Computed values

Calculations on trigonal SnSi₅C₆ (P3m1) (-3% strain applied along the [112̄0] axis) with LDA yield an average transverse strain of 0.472 %.
Calculations on hexagonal-diamond germanium (P6₃/mmc) with GFN1-xTB (tight binding) yield a mean atomic volume of 24 Å3/atom. When Ge (Fd-3m) is measured, the volume is 22.63 Å³/atom (298 K, diffraction).
With PET-OMat-S (machine-learned potential), we obtain for orthorhombic AuAg₃ (Cmmm) (+3% strain applied along the [001] axis) an E_strain of 1.965 meV atom⁻¹ and a tension-positive uniaxial stress of 1.149 GPa.
With PBE, we obtain for orthorhombic LuPdGa₂ (Cmmm) a near-Fermi-level density of states (DOS, window half-width ≈ 0.2 eV) of 0.507 states/eV per atom.
With non-SCC DFTB (tight binding), we obtain for Si5C3 (Cm) (+0.75% shear strain between [001] and [010]) an E_strain of 0.571 meV atom⁻¹ and a τ_shear of 0.617 GPa.
With GW (G0W0@PBEsol), we obtain for wurtzite gallium nitride (P6₃mc) (pressurized to 4 GPa) a calculated direct gap Eg,dir of 3.325 eV. When GaN (P63mc) at ambient pressure is measured, the band gap is 3.4 eV (bulk).
With r²SCAN, we obtain for orthorhombic RbNa₂NiO₃ (Pmmn) a maximum local spin moment of 0.850 Bohr magnetons.
With vdW-DF-C09, we obtain for orthorhombic MnNiCl₄ (Cmmm) a maximum local spin moment of 4.390 Bohr magnetons.
With PBEsol, we obtain for tetragonal Zr₄CAs₄ (I4/mmm) ((001) biaxial strain, ε∥ = -3.6%, ε⊥ = 0) an E_strain of 45.59 meV atom⁻¹ and an average in-plane normal stress (+ tensile, − compressive) of -8.339 GPa.
With BLYP+U, we obtain for NiHgF3 (Pm-3m) (spins alternating (110) planes) a net spin moment of 0.0 μB/atom.
With rigid-ion Morse (force field), we obtain for BaSrTi2O6 (Amm2) (+2.4% biaxial strain in the (001) plane) (remark: doubtful) a lowest optical phonon frequency at Γ (imaginary shown as negative) of 102.3 cm⁻¹.
Calculations on tetragonal HfZr₂VN₄ (P4mm) (-1% (001) biaxial strain) with PBE yield a net spin moment of 0.2 μB/atom.
With PBE, we obtain for monoclinic CsLaAl₂As₂ (Pm) a ΔEf of -0.5 eV/atom.
Calculations on trigonal Al₃PAs₂ (P3m1) with GFN1-xTB (tight binding) (remark: without LO-TO splitting) yield a highest phonon wavenumber at q = 0 (without LO–TO splitting) of 408 cm⁻¹.
With PBEsol, we obtain for tetragonal Pb₂ZrSnO₆ (P4mm) (pressurized to 7.5 GPa) an enthalpy relative to the Fm3̄m phase of -5.02 meV atom⁻¹.
With HSE06, we obtain for HgBr (I4/mmm) (on the lattice of HgI) a calculated direct gap Eg,dir of 3.506 eV.
With PBE, we obtain for L12 MnNi₃ (+1% strain applied along the [111] axis) a mean atomic volume of 11 Å3/atom. Experimentally, unstrained MnNi3 (Pm-3m) has a volume of 11.60 Å³/atom (diffraction).
Calculations on LiIn2Sn (Fm-3m) with PBE yield a near-Fermi-level density of states (DOS, window half-width ≈ 0.2 eV) of 0.645 states/eV per atom.
Calculations on trigonal RuCoNi (P3m1) ((0001) biaxial strain, ε∥ = +3%, ε⊥ = 0) with WC yield a net spin moment of 0.6 μB/atom.
Calculations on 2H-gallium phosphide with PW91 (remark: without LO-TO splitting) yield a highest phonon wavenumber at q = 0 (without LO–TO splitting) of 358 cm⁻¹. In experiments on GaP (F-43m), the highest zone-centre phonon is 366 cm⁻¹ (300 K, infrared reflectivity).
With PBE0@PBE, we obtain for orthorhombic SnSi₂O₆ (C222) (pressurized to 10 GPa) a calculated direct gap Eg,dir of 5.658 eV.
With PBE+D3(BJ), we obtain for orthorhombic LiHTe (Pmc2₁) a hole eff. mass (directional harmonic avg.) of 0.573 m_e.
With PBE, we obtain for trigonal Ti₃Ta₃Al₂C₄ (P3̄m1) (-1.2% (0001) biaxial strain) a lattice strain Δd/d0 of the (0001) planes of 0.710 %.
With MACE-MPA-0 (machine-learned potential), we obtain for tetragonal KYTi₂O₆ (P4/mmm) a C44 of 89.02 GPa, a Poisson's ratio νH in the Hill approximation of 0.273, a longitudinal wave speed cL in a polycrystal of 8.351 km s⁻¹, a transverse acoustic velocity vT in polycrystalline form of 4.670 km s⁻¹ and a Debye temperature derived from elastic moduli of 679.0 K.
With PBE, we obtain for SrIn2 (P63/mmc) (+1% uniaxial strain along [1-100]) a mean atomic volume of 31 Å3/atom.
With WC, we obtain for AlB2-type erbium disilicide (+2% strain applied along the [0001] axis) a near-EF spin polarization of -92.09 % and a maximum local spin moment of 2.487 Bohr magnetons.
With PBEsol, we obtain for Cd2MgSe3 (P3m1) an electron band mass of 0.10 m_e.
With MACE-MPA-0 (machine-learned potential), we obtain for tetragonal Sr₂RuTaO₆ (P4/mmm) a lowest optical phonon frequency at Γ (imaginary shown as negative) of 65.92 cm⁻¹.
Calculations on Ga4SeS3 (P3m1) with PBE+D3(BJ) yield a lattice constant a of 3.649 Å, a lattice parameter c of 15.58 Å, a calculated density of 4.196 g/cm3, an average nearest-neighbor distance ⟨dNN⟩ of 2.387 Å, a shortest S–neighbor distance in the first coordination shell of 2.366 Å and a longest center-to-vertex distance in the S coordination polyhedron of 2.368 Å.
With PBEsol, we obtain for monoclinic SnSiO₄ (P2₁) a mean atomic volume of 18 Å3/atom.
Calculations on monoclinic LiBiHf₂O₆ (C2/m) with PW91 yield an electron band mass of 1.58 m_e.
With PET-MAD-S 1.6 (machine-learned potential), we obtain for tetragonal GaInN₂ (P4/mmm) a G_Hill of 122.3 GPa, an E_VRH of 308.5 GPa, a C11 of 404.9 GPa, a C12 of 77.92 GPa, a C13 of 162.1 GPa and a C33 of 323.5 GPa.